Formula & Symmetry & Case & Theory & Remark & Result & measured \\
\hline
NiIr3Ge2Si2 & Fmm2 & - & RPBE & - & density of states within about 0.4 eV of the Fermi level 0.483 states/eV per atom & - \\
SiGeO$_4$(100) surface & No. 65 & 6.1 Å film & SevenNet-0 (machine-learned potential) & - & surface energy 0.79 J/m² & - \\
AlBN$_2$ & No. 8 & Hg substitutional on Al (HgAl) (site 2 of 3), 1 in 9 & PBE+D3(BJ) & doubtful: the moment doesn't fit the electron count, so bands are partly filled on this k-mesh & net spin moment of the cell 0.502 μB; largest spin moment on one atom 0.111 μB & - \\
Ag$_5$Pb$_2$O$_6$ & No. 162 & - & r2SCAN & - & density of states within about 0.4 eV of the Fermi level 0.096 states/eV per atom & - \\
Hf$_3$TiS$_4$Se$_4$ & No. 156 & neutral Se-site vacancy (VSe) (site 3 of 4), 48-atom cell, from the pure elements & MACE-MPA-0+D3(BJ) (machine-learned potential) & - & formation energy 2.10 eV & - \\
Be$_2$MnCo & No. 225 & neutral Mn-site vacancy (VMn), 32-atom cell & PBEsol & - & density of states within about 0.4 eV of the Fermi level 0.527 states/eV per atom; spin polarisation near the Fermi level -31.81 %; net spin moment of the cell 21.65 μB; largest spin moment on one atom 2.791 μB & - \\
BaZrAl$_4$Si$_3$Ge & No. 6 & - & MACE-MPA-0 (machine-learned potential) & - & volume 21.2 Å³ per atom & - \\
SnGeSTe & No. 160 & - & PBEsol & - & volume 24.9 Å³ per atom & - \\
zinc-blende ZnTe(110) surface & - & 6.4 Å film & SCAN & - & electron affinity 3.66 eV & ZnTe (F-43m): electron affinity = 3.53 eV \\
AgCu & P4/nmm & - & r2SCAN & - & formation energy 0.07 eV per atom & - \\
Mg$_3$Cd$_3$SeTe$_5$ & No. 156 & neutral native Se interstitial (Se$_{i}$), 36-atom cell & r2SCAN & - & largest shift of a host atom 1.309 Å & - \\
GaAl$_3$As$_2$SbP & No. 6 & - & PBEsol & - & bulk modulus 69 GPa & - \\
In$_3$GaTe$_4$(100) surface & No. 121 & 12.4 Å film & HSEsol & - & computed band gap 0.65 eV & - \\
GeZrO$_4$(100) surface & No. 65 & 6.6 Å film & rigid-ion Morse (force field) & - & surface energy 2.21 J/m² & - \\
In$_6$PAs$_5$ & No. 8 & - & HSEsol & - & computed widest gap near the Fermi level 0.442 eV; computed gap between filled and empty levels 0.442 eV & - \\
Hf$_3$Ge$_3$N$_8$ & No. 44 & C substitutional on N (CN) (next to 2 Ge and 2 Hf), 1 in 16 & MACE-MPA-0 (machine-learned potential) & - & substitution energy 2.67 eV & - \\
GeTe3S & Cm & sheet, 1 layer & rev-vdW-DF2 & - & density of states within about 0.2 eV of the Fermi level 0.299 states/eV per atom & - \\
ScSb$_3$Se$_4$Te$_2$ & No. 8 & neutral native Sb interstitial (Sb$_{i}$), 30-atom cell, from the pure elements & r2SCAN & doubtful: it includes the strain energy of another functional's geometry & formation energy 3.35 eV & - \\
GeSi$_3$O$_8$ & No. 71 & Bi substitutional on Ge (BiGe), 1 in 4 & WC & doubtful & net spin moment of the cell 0.926 μB & - \\
Zn$_4$S$_3$O & No. 215 & neutral Zn-site vacancy (VZn), 32-atom cell & PBE & doubtful: the moment doesn't fit the electron count, so bands are partly filled on this k-mesh & net spin moment of the cell 0.898 μB; largest spin moment on one atom 0.140 μB & - \\
TaNb$_3$C$_4$ & No. 25 & - & PBEsol & - & density of states within about 0.4 eV of the Fermi level 0.233 states/eV per atom & - \\
A15 V$_3$Ir & - & Ni substitutional on Ir (Ni$_{Ir}$), 25% Ni & r2SCAN & - & lattice constant a 4.735 Å; mean distance from the doped site to its 12 nearest neighbours 2.631 Å; change in volume per atom -1.653 % & - \\
LuAgSe2 & P212121 & (001) surface, 13.4 Å film & HSE06@PBE & - & computed band gap 2.29 eV & - \\
manganese disulphide (MnS$_2$) & No. 2 & 2D sheet, 1 layer & PBE+D3(BJ) & - & formation energy -0.62 eV per atom & - \\